{"compound": "SnSi2C3", "space_group": "Cm", "system": "+1.5% biaxial strain in the (001) plane", "method": "GGA-PBE", "hole effective mass (harmonic mean over directions) [m_e]": 0.439, "strain energy [meV per atom]": 7.381, "average of the two in-plane principal stresses (tension taken as positive) [GPa]": 6.185}
{"compound": "ordered Ti0.4Zr0.6N", "space_group": "R-3m, rhombohedral", "method": "r²SCAN+rVV10+SOC", "average DOS within approximately ±0.2 eV of the Fermi level [states/eV per atom]": 0.369}
{"compound": "La3Tl", "space_group": "Pm-3m, cubic", "system": "-1.2% (001) biaxial strain", "method": "GGA-PBEsol", "volume per atom [Å^3/atom]": 30.4, "measured": "unstrained La3Tl (Pm-3m): volume = 32.39 Å³/atom (diffraction)"}
{"compound": "niobium diarsenide (NbAs2)", "space_group": "Pa-3, cubic", "method": "AM05", "average DOS within approximately ±0.4 eV of the Fermi level [states/eV per atom]": 1.165, "energy relative to the C2/m phase [meV per atom]": 779.1}
{"compound": "fluorite-type cobalt disilicide", "system": "+1% (001) biaxial strain", "method": "GFN1-xTB (tight binding)", "lowest zone-center optical phonon frequency (negative if imaginary) [cm^-1]": 291.1}
{"compound": "ZnSn7O8", "space_group": "I4mm", "method": "MACE-MPA-0+D3(BJ) (machine-learned potential)", "remark": "without LO-TO splitting", "ω_max(Γ) [cm^-1]": 457}
{"compound": "Li6SiWTe8", "space_group": "P-42m, tetragonal", "system": "-0.8% (001) biaxial strain", "method": "r²SCAN+rVV10", "strain energy [meV per atom]": 0.267, "average of the two in-plane principal stresses (tension taken as positive) [GPa]": -0.164}
{"compound": "AgCuCl2", "space_group": "P3m1", "system": "+1.2% biaxial strain in the (0001) plane", "method": "GGA-PBE", "a-axis length [angstrom]": 3.993, "cell length c [angstrom]": 6.839, "crystal density [g/cm^3]": 4.261, "average distance from each atom to its closest neighbor [angstrom]": 2.410, "shortest center-to-vertex distance in the Ag coordination polyhedron [angstrom]": 2.568, "distance from Ag to its farthest first-shell neighbor [angstrom]": 2.621}
{"compound": "lutetium tantalate (LuTaO4)", "space_group": "P-4m2, tetragonal", "method": "WC", "calculated lowest direct bandgap [eV]": 2.711}
{"compound": "Mg3ZnS4", "space_group": "Cmmm", "method": "GGA-PBEsol", "crystal density [g/cm^3]": 3.258, "average distance from each atom to its closest neighbor [angstrom]": 2.555, "a-axis length [angstrom]": 7.262, "lattice parameter b [angstrom]": 10.29, "cell length c [angstrom]": 3.634, "mean bond length between the S site and its 6 nearest neighbours [angstrom]": 2.571}
{"compound": "GaAlNP", "space_group": "P3m1, trigonal", "method": "GGA-PBEsol", "bulk modulus B0 [GPa]": 118}
{"compound": "germanium monosulfide (GeS)", "system": "sheet, +0.75% uniaxial strain along the shortest lattice vector", "method": "HSE06@PBE", "conduction band minimum below the vacuum level [eV]": 3.07}